CsNa2Li4B7O14 (P-1): theory against experiment

Volume
- calculated, r²SCAN: 10.88 Å³/atom
- lab: 10.89 Å³/atom (296 K, diffraction)